Simulation summary

[PET-MAD-S 1.6 (machine-learned potential)] cubic V6SiAs (Pm-3, no. 200), Ge_As, 1 in 4: substitution energy = 0.65 eV
[GGA-PBEsol] Ti2Ni2GeSi (Pmn21): lattice constant a = 3.665 Å, lattice constant b = 6.147 Å, lattice constant c = 7.011 Å, density = 6.599 g/cm³, mean distance to the nearest neighbour = 2.395 Å, mean distance from Ge to its 9 nearest neighbours = 2.503 Å
[GGA-PBE] monoclinic GeSi2N4 (0 1 0) surface (P21/m, no. 11), 4.4 Å film: calculated band gap = 0.70 eV
[r²SCAN] RuTi, (110) surface slab, about 9 Å thick: density of states within about 0.2 eV of the Fermi level = 0.636 states/eV per atom
[MACE-MPA-0 (machine-learned potential)] orthorhombic Fe5CoNi2 (Cmm2, no. 35): shear modulus (Hill average) = 60.68 GPa, Young's modulus (Hill average) = 165.0 GPa
[PBE+D3(BJ)] 1T-hafnium disulfide, nanosheet, 2 layers: mean electron effective mass = 0.43 electron masses
[CHGNet 0.3.0 (machine-learned potential)] MoPH (P-6m2), (11-20) surface, 9.1 Å film: surface energy = 1.01 J/m²
[DFT-LDA] monoclinic Sn4Ge3Si5 (Cm, no. 8), neutral V_Ge (next to 3 Si and 1 Sn), 36-atom cell, from the pure elements (remark: doubtful: it includes the strain energy of another functional's geometry): formation energy = 1.72 eV
[PET-OMat-S (machine-learned potential)] orthorhombic NbMo3Se8 (Pmm2, no. 25), neutral V_Mo (site 3 of 3), 24-atom cell, from the pure elements (remark: doubtful: it includes the strain energy of another functional's geometry): formation energy = 4.89 eV
[DFT-LDA] Bi4Sb2Te9, Pb_Sb in a sheet, 1 in 4: work function = 5.38 eV
[GGA-PBE] VPO5 (C2/m), Ge substituting for P, 1 in 4 (remark: doubtful: the moment doesn't fit the electron count, so bands are partly filled on this k-mesh): net spin moment of the cell = 0.603 μB, largest spin moment on one atom = 0.071 μB
[GGA-PBEsol] orthorhombic RuNi2Al3 (Cmmm, no. 65) (remark: without LO-TO splitting): highest zone-center phonon frequency = 399 cm⁻¹
[DFT-LDA] W3Mn (R-3m), (0001) surface, 3.6 Å film: density of states within about 0.2 eV of the Fermi level = 1.057 states/eV per atom, spin polarisation near the Fermi level = -29.06 %, largest spin moment on one atom = 0.784 μB
[HSE] monoclinic Sn2SiGe3 (0 1 0) surface (Cm, no. 8), 8.4 Å film, hydrogen-capped: calculated band gap = 1.68 eV
[revPBE] wurtzite aluminum arsenide (P63mc, no. 186): volume = 23.9 Å³ per atom [experimental value: AlAs (F-43m): volume 22.67 Å³/atom (diffraction)]
[r²SCAN] 1T-tantalum diselenide, Al_Ta, under -3% of biaxial strain in the (0001) plane, 25% Al: density of states within about 0.4 eV of the Fermi level = 0.272 states/eV per atom
[HSE06@PBE] monoclinic SnPtSSe3 (C2/m, no. 12), nanosheet, 1 layer: calculated band gap = 1.45 eV
[GGA-PBE] rhombohedral ordered AlP0.75As0.25 (R3m, no. 160): volume = 21.5 Å³ per atom
[PET-OMat-S (machine-learned potential)] TiVSi4 (P2/c), neutral Si vacancy (next to 5 Si, 2 Ti and 3 V), 24-atom cell, from the pure elements: formation energy = 2.02 eV
[r²SCAN] monoclinic TiNb2TaC4 (P2/m, no. 10), neutral Ta_Nb (site 2 of 2), 32-atom cell, from the pure elements: formation energy = -0.14 eV
[rev-vdW-DF2] CdI2-type platinum dioxide, nanosheet, 3 layers: electron affinity = 5.83 eV
[PBE+D3] rhombohedral BiSbI6 (R3, no. 146), nanosheet, 3 layers: electron affinity = 3.94 eV
[PET-OMAD-S (machine-learned potential)] tetragonal NaAgCl2 (P4/mmm, no. 123): formation energy = -1.13 eV per atom
[GGA-PBEsol] rock salt strontium telluride (1 1 0) surface (Fm-3m, no. 225), 11.7 Å film: mean distance to the nearest neighbour = 3.241 Å, distance between the film's outermost nuclei = 9.439 Å, shortest distance between two atoms = 3.180 Å
[PW91] platinum ditelluride, P_Te in a sheet, 7.14% P (remark: doubtful: the moment doesn't fit the electron count, so bands are partly filled on this k-mesh): net spin moment of the cell = 0.500 μB, largest spin moment on one atom = 0.076 μB
[GGA-PBEsol] trigonal Cu2ScGaO4 (P-3m1, no. 164): elastic constant C33 = 440.7 GPa, elastic constant C44 = 22.88 GPa, Poisson's ratio (Hill average) = 0.353
[DFT-LDA] orthorhombic CoFe (0 1 0) surface (Cmmm, no. 65), 11.9 Å film: net magnetic moment = 2.12 μB per atom
[r²SCAN] MgSb2O6 (P42/mnm), (100) surface, 9.4 Å film: electron affinity = 6.17 eV
[PET-OMat-S (machine-learned potential)] Pt8GeSi3 (Pm): formation energy = -0.56 eV per atom
[DFT-LDA] fluorite-type CoSi2 (Fm-3m), (111) surface, 15.5 Å film: work function = 5.28 eV [experimental value: CoSi2 (Fm-3m): work function 4.4 eV]
[GGA-PBEsol] trigonal CoPtCu (11-20) surface (P3m1, no. 156), 6.6 Å film: density of states within about 0.2 eV of the Fermi level = 1.076 states/eV per atom, spin polarisation near the Fermi level = -54.45 %, largest spin moment on one atom = 1.914 μB
[r2SCAN+D3(BJ)] orthorhombic ordered Hf1.5Ti1.5N2O3 (Amm2, no. 38), F_O (next to 1 Hf and 2 Ti), 1 in 18 (remark: doubtful: it includes the strain energy of another functional's geometry): substitution energy = 0.11 eV